Calculated properties

Compound & experiment & Theory & Volume [Å³ per atom] \\
\hline
rutile GeO$_2$ & volume = 9.23 Å³/atom (diffraction) & rigid-ion Morse (force field) & 9.4 \\